When the tetragonal Al2Cu2Co(110) surface [I4mm] (6.3 Å thick layer) is calculated with r²SCAN+rVV10, the calculated VBM–CBM gap is 0.00 eV.

As measured, bulk LiO (P63/mmc) has an optical gap of 3.0 eV (powder, 295 K, UV/Vis diffuse reflectance). We ran HISS on the orthorhombic lithium peroxide(001) surface [Pnma] (6.2 Å thick layer) and found that its calculated VBM–CBM gap is 4.71 eV.

We ran HSE06 on a slab cut parallel to the (110) plane of RhWTi2 (roughly 9 Å in thickness, outermost Ti sites occupied by Zr) and found that its calculated VBM–CBM gap is 0.00 eV.

When tetragonal NbCaGe [I4/mmm] is calculated with SCAN, the calculated VBM–CBM gap is 0.00 eV.

We ran HSE06 on a slab cut parallel to the (11-20) plane of Ga2ZnPdSc4 (~9 Å slab cut parallel to {110} of the cubic parent structure, with Al occupying the outermost Ga sites) and found that its calculated VBM–CBM gap is 0.00 eV.

We ran HSE06 on the (100) surface of Co5NiAl6 [P2/m] (12.0 Å film) and found that its calculated VBM–CBM gap is 0.00 eV.

We ran HSE06 on the tetragonal GaZn2PN4(100) surface [I-4] (4.5 Å thick layer) and found that its calculated VBM–CBM gap is 1.75 eV.

As measured, SnPd2 (Pnma) has a band gap of 0 eV (C37, a metal, no gap). When Co2Si-type SnPd2 is calculated with HSE06, the calculated VBM–CBM gap is 0.00 eV.

When the (110) surface of CaYCu2Ga4 [Amm2] (7.1 Å film) is calculated with r2SCAN, the calculated VBM–CBM gap is 0.00 eV.

When the orthorhombic Ir2LaSrGe4(010) surface [Amm2] (4.4 Å thick layer) is calculated with optB88-vdW, the calculated VBM–CBM gap is 0.00 eV.

We ran HSE06 on the (110) surface of ZnAl [P4/mmm] (11.9 Å film) and found that its calculated VBM–CBM gap is 0.00 eV.

We ran HSE06 on the tetragonal NiScMg(110) surface [P4/mmm] (4.5 Å thick layer) and found that its calculated VBM–CBM gap is 0.00 eV.

We ran r2SCAN on monoclinic Zn2CdSTe2 [Cm] and found that its calculated VBM–CBM gap is 1.14 eV.

When tetragonal CuSrCl4 [I4/mcm] is calculated with vdW-DF2 (remark: doubtful: so small a gap may close between the k-points), the calculated VBM–CBM gap is 0.07 eV.

Experiment gives Li2O (Fm-3m) a band gap of 8.0 eV (single crystal). When Li2O [Pnma] is calculated with HSE12s, the calculated VBM–CBM gap is 7.87 eV.

We ran HSE06 on YTiGe [I4/mmm] and found that its calculated VBM–CBM gap is 0.00 eV.

When orthorhombic AuRbK2Br2 [Imm2] is calculated with HSE06, the calculated VBM–CBM gap is 3.80 eV.

When the orthorhombic SnCaBa(010) surface [Pnma] (7.9 Å thick layer) is calculated with HSE06, the calculated VBM–CBM gap is 0.34 eV.

When the tetragonal Ag5ZrSc4(110) surface [P4/mmm] (4.7 Å thick layer) is calculated with r²SCAN+D3(BJ)-ATM, the calculated VBM–CBM gap is 0.00 eV.

We ran HSE06 on the tetragonal Pd2Nb5(100) surface [I4/mmm] (6.6 Å thick layer) and found that its calculated VBM–CBM gap is 0.00 eV.

We ran HISS on a slab cut parallel to the (100) plane of Ni2Hf2Mg (thickness: approx. 7 Å, indexing: ordered cell) and found that its calculated VBM–CBM gap is 0.00 eV.

When Mg0.25Zn0.75Te (alloy, F-43m) is measured, the band gap is 2.4 eV (UV-vis-NIR transmittance). When trigonal ordered Mg0.25Zn0.75Te [P3m1] is calculated with r²SCAN+rVV10, the calculated VBM–CBM gap is 1.76 eV.

When ZrPdAg [I4mm] is calculated with HSE06, the calculated VBM–CBM gap is 0.00 eV.

We ran rev-vdW-DF2 on tetragonal AgZrHf [I4mm] and found that its calculated VBM–CBM gap is 0.00 eV.

We ran HSE12s on the orthorhombic AlV5(100) surface [Cmmm] (8.6 Å thick layer) and found that its calculated VBM–CBM gap is 0.00 eV.

Experimentally, bulk IrSbAs (phase not stated) has a band gap of 0.4 eV (ceramic, approximate thermal gap, sintered sample, data up to 800 K, resistivity versus temperature). When the monoclinic IrSbAs(010) surface [P21/c] (9.5 Å thick layer) is calculated with HSEsol, the calculated VBM–CBM gap is 0.00 eV.

We ran r2SCAN on cubic CuMo3 [Pm-3n] and found that its calculated VBM–CBM gap is 0.00 eV.

When the rhombohedral Cu2NiLa(11-20) surface [R3m] (6.2 Å thick layer) is calculated with LDA, the calculated VBM–CBM gap is 0.00 eV.

We ran AM05 on the hexagonal ordered W0.25Mo0.75Ru(11-20) surface [P-6m2] (6.9 Å thick layer) and found that its calculated VBM–CBM gap is 0.00 eV.

When orthorhombic Sc3GeS2 [Immm] is calculated with TASK, the calculated VBM–CBM gap is 0.00 eV.

When the orthorhombic Ba5Sb4(001) surface [Cmce] (18.0 Å thick layer) is calculated with SCAN+rVV10, the calculated VBM–CBM gap is 0.75 eV.

We ran HISS on a (101) film of La3Ti2N6 (about 8 Å thick (on the ordered crystal's own axes)) and found that its calculated VBM–CBM gap is 0.00 eV.